formula  symmetry  case  method  remark  result  measured
F$_{2}$OSe  Pca2$_{1}$  -  r²SCAN+D3(BJ)  -  theoretical lowest direct bandgap 4.354 eV  -
ordered Ga$_{0.375}$Al$_{0.625}$As$_{0.375}$Sb$_{0.625}$  R3m  -  r²SCAN0+SOC  -  theoretical lowest direct bandgap 1.034 eV  -
C$_{5}$H$_{2}$BrI$_{2}$N  P2$_{1}$/c  -  PBEsol+D3(BJ)  -  theoretical lowest direct bandgap 2.602 eV  -
Cd$_{4}$HgMgSe$_{4}$Te$_{2}$  Pmm2  P = 6 GPa  DFT-r2SCAN  -  theoretical lowest direct bandgap 0.980 eV  -
BaGa$_{2}$O$_{7}$P$_{2}$  R32  -  DFT-HSE06  doubtful: the cell's symmetry or starting geometry may have kept it from a lower structure  theoretical lowest direct bandgap 4.508 eV; directionally averaged hole effective mass (harmonic mean) 1.123 m_0  -
HI3  P21/m  -  ωB97X  -  theoretical lowest direct bandgap 5.913 eV; median of the optical transition energies 11.47 eV  -
Ca$_{2}$MoO$_{5}$  C2  -0.75% isotropic strain within the (001) plane  DFT-HSE06  -  theoretical lowest direct bandgap 4.581 eV; total energy per atom referenced to zero strain 0.825 meV/atom; average in-plane stress (tensile positive) -0.930 GPa  -
InGaB2N4  P3m1  -  WC  -  theoretical lowest direct bandgap 0.744 eV  -
Sn2Zn4SSe5  Cm  -  DFT-HSE06  -  theoretical lowest direct bandgap 2.332 eV  -
tetragonal SrTiO3  I4/mcm  -  DFT-PBEsol  -  theoretical lowest direct bandgap 1.924 eV  band gap 3.26 eV (perovskite, single crystal, 3 K, optical absorption)
AsCuNa$_{2}$O$_{4}$  P1  -  DFT-r2SCAN  -  theoretical lowest direct bandgap 0.871 eV  -
AgHgSI  Pmma  +1.6% biaxial strain in the (001) plane  GW (G₀W₀@r²SCAN)  -  theoretical lowest direct bandgap 2.465 eV  -
WAlO4  C2/m  +1.2% biaxial strain in the (001) plane  r²SCAN0  -  theoretical lowest direct bandgap 3.348 eV  -
GeOSr$_{3}$  Pnma  -  DFT-r2SCAN  -  theoretical lowest direct bandgap 0.645 eV  -
P8TeSe11  P1  -  r²SCANh  -  theoretical lowest direct bandgap 2.400 eV  -
Ba2AsBr  R-3m  -  DFT-r2SCAN  -  theoretical lowest direct bandgap 1.455 eV  -
ZnHfN2  P3m1  -  DFT-PBEsol  -  theoretical lowest direct bandgap 2.546 eV  -
Sn5S2Se2Te  R3m  +0.8% biaxial strain in the (10-10) plane  GW (G₀W₀@r²SCAN)  doubtful  theoretical lowest direct bandgap 0.241 eV  -
GeI$_{4}$Tl$_{2}$  I4/mmm  cell parameters taken from Cs$_{2}$GeI$_{4}$  HLE17  -  theoretical lowest direct bandgap 1.449 eV  -
Li$_{3}$N  P6/mmm  under biaxial strain of +2% in the (0001) plane, other dimensions fixed  DFT-HSE06  -  theoretical lowest direct bandgap 2.160 eV  -
Ag2ZnSnSe2Te2  C2  -  HSE12  -  theoretical lowest direct bandgap 0.810 eV  -
Ga$_{4}$In$_{2}$S$_{5}$Se  Cm  under +3.6% shear between [010] and [100]  evGW@r²SCAN  -  theoretical lowest direct bandgap 2.489 eV  -
Ca$_{2}$I$_{6}$Pb  P$\bar{3}$1m  -  vdW-DF3-opt2  -  theoretical lowest direct bandgap 3.239 eV  -
ordered Mg$_{0.25}$Zn$_{0.75}$S$_{0.5}$Se$_{0.5}$  R3m  -  DFT-r2SCAN  -  theoretical lowest direct bandgap 2.067 eV  -